DFT results

| crystal | symmetry | system | method | remark | result | expt. |
|---|---|---|---|---|---|---|
| bcc molybdenum | - | +1.5% uniaxial strain along [001] | GGA-PBEsol | - | phonon-limited basal-plane resistivity at 300 K 5.470 μΩ·cm; ρph(300 K) along c 5.526 μΩ·cm; electron-phonon coupling strength λ 0.435; average distance an electron travels between collisions at 300 K 12.40 nm | unstrained Mo (Im-3m): resistivity 5 μΩ cm (bulk), resistivity 5.3 μΩ cm (295 K); unstrained Mo (bcc, Im-3m): electron–phonon coupling constant 0.41 |
| triclinic MnSnF6 | P-1 | - | r²SCAN | not the ground state; without LO-TO splitting | maximum zone-center phonon frequency (no LO-TO splitting) 589 cm^-1 | - |
| orthorhombic Sc3Sb2S | Immm | - | SOGGA11 | - | volume 23.4 Å3/atom | - |
| cubic TaNi2In | Fm-3m | - | SOGGA | - | density of electronic states g(E) within roughly 0.2 eV on either side of the Fermi level 0.580 states/eV per atom; avg. Fermi velocity vF 3.664 10⁵ m/s | - |
| tetragonal ordered Mg0.5Hg0.5S | I-42d | - | HSE | - | calculated lowest direct bandgap 2.282 eV | - |
| tetragonal MgRh2NiC | P4/mmm | -1.6% biaxial strain in the (110) plane | LDA | - | density of electronic states g(E) within roughly 0.2 eV on either side of the Fermi level 0.274 states/eV per atom; E_strained − E_unstrained 7.460 meV/atom; average in-plane stress (tensile positive) -6.279 GPa | - |
| tetragonal strontium aluminum niobate | I4/m | - | GGA-PBEsol | - | B0 178 GPa | - |
| rhombohedral BaAlGaB2O7 | R3 | +1.2% uniaxial strain along [11-20] | r²SCAN | - | calculated lowest direct bandgap 4.987 eV | - |
| tetragonal LaPtAs | I4_1md | +3% biaxial strain in the (110) plane | HSE | - | volume 23.3 Å3/atom | - |
| CaLaAgSeTe2 | Cmcm | on the lattice of SrLaAgSeTe2 | r²SCAN | - | calculated lowest direct bandgap 1.550 eV | - |
| tetragonal LaLuCu2O2Te2 | P4mm | - | HSE | - | volume 19.4 Å3/atom | - |
| rhombohedral LiSmS2 | R-3m | - | GGA-PBEsol | - | lowest optical phonon frequency at Γ (imaginary shown as negative) 159.3 cm^-1 | - |
| γ-trisilicon tetranitride | - | - | HSE | - | volume 8.2 Å3/atom | Si3N4 (P63/m): volume 10.39 Å³/atom (150 K, diffraction) |
| tetragonal Cs2AgI | P4/mmm | - | GGA-PBEsol | - | mh* (harmonic average over directions) 0.305 m0; arithmetic mean of the Voigt and Reuss shear moduli 7.23 GPa; isotropic Young's modulus in the Voigt–Reuss–Hill (VRH) scheme 17.77 GPa; elastic stiffness constant C11 20.06 GPa; elastic stiffness constant C12 6.49 GPa | - |
| monoclinic BaTiP2 | C2/m | - | HSE | - | density of electronic states g(E) within roughly 0.4 eV on either side of the Fermi level 0.167 states/eV per atom | - |
| Mg3Cd3Se5Te | P3m1 | -0.8% uniaxial strain along [0001] | MACE-MPA-0 (machine-learned potential) | - | lowest optical phonon frequency at Γ (imaginary shown as negative) 23.62 cm^-1 | - |